First-principles data

* InLiO (P4/mmm): GGA-PBEsol V/N 13.2 Å^3/atom
* Pb₃Sn₂S₂Se₃ (R3m), under biaxial strain of -1.5% in the (001) plane: GGA-PBE V/N 27.7 Å^3/atom
* HfZr2NbN4 (R3m), +1.5% uniaxial strain along [0001]: MACE-MPA-0 (machine-learned potential) total energy per atom referenced to zero strain 2.006 meV/atom, stress along the uniaxial loading direction (positive for tension) 3.641 GPa
* CdHgSe2 (P3m1), +2.4% uniaxial strain along [1-100], other dimensions held: Stillinger-Weber (force field) total energy per atom referenced to zero strain 4.249 meV/atom, stress along the uniaxial loading direction (positive for tension) 2.000 GPa
* Pb5STe4 (I4/mmm): r2SCAN meta-GGA effective mass of electrons 0.22 m_e
* In₅AlP₆ (P4̄m2), -1.2% [001] uniaxial strain: GFN1-xTB (tight binding) total energy per atom referenced to zero strain 0.514 meV/atom, stress along the uniaxial loading direction (positive for tension) -0.533 GPa
* TaTe2, sheet, +3% biaxial strain in its plane: r2SCAN meta-GGA lowest zone-center optical phonon frequency (negative if imaginary) 93.24 cm⁻¹
* Ta₂SiS₂, two-dimensional (2D) nanosheet: GGA-PBE work function φ 5.18 eV
* zirconium orthogermanate (ZrGeO₄) (I4₁/a), +0.75% [001] uniaxial strain: SevenNet-l3i5 (machine-learned potential) V/N 10.9 Å^3/atom; vs measured: unstrained ZrGeO4 (I41/a): volume = 10.41 Å³/atom (diffraction)
* ordered In₀.₂₅Ga₀.₇₅Se₀.₅S₀.₅ (P3m1): PBE+D3(BJ) a 3.747 Å, unit-cell parameter c 15.95 Å, D_calc 4.678 g/cm3, mean nearest-neighbor separation 2.464 Å, minimum first-shell distance around In 2.597 Å, longest In bond length in the first coordination shell 2.614 Å
* tin(IV) nitride (Sn₃N₄) (I4̄3d): GGA-PBEsol bulk modulus B 76 GPa; vs measured: Sn3N4 (Fd-3m): bulk modulus = 158 GPa (powder, high-pressure X-ray diffraction in argon)
* Rb3VF7 (P4/mbm): r2SCAN meta-GGA magnetic moment 0.09 μB per atom
* 1T-HfSe2 (P-3m1), -1.5% biaxial strain in the (0001) plane: optB88-vdW total energy per atom referenced to zero strain 5.095 meV/atom, mean in-plane normal stress in the tension-positive convention -2.165 GPa
* Bi₂FeAlS₆ (R3): GGA-PBEsol V/N 21.0 Å^3/atom
* ordered Ga₀.₈Al₀.₂P₀.₄As₀.₆ (R3m), +1% biaxial strain in (0001), no Poisson relaxation: DFT-LDA effective mass of electrons 0.07 m_e
* WVS4 (P-6m2), -1% uniaxial strain along [1-100]: PBE+D3(BJ) DOS within ~0.2 eV of E_F 0.312 states/eV per atom, spin polarization around the Fermi energy -33.98 %, max. atomic spin moment m_s 0.676 Bohr magnetons, total energy per atom referenced to zero strain 1.187 meV/atom, stress along the uniaxial loading direction (positive for tension) -2.118 GPa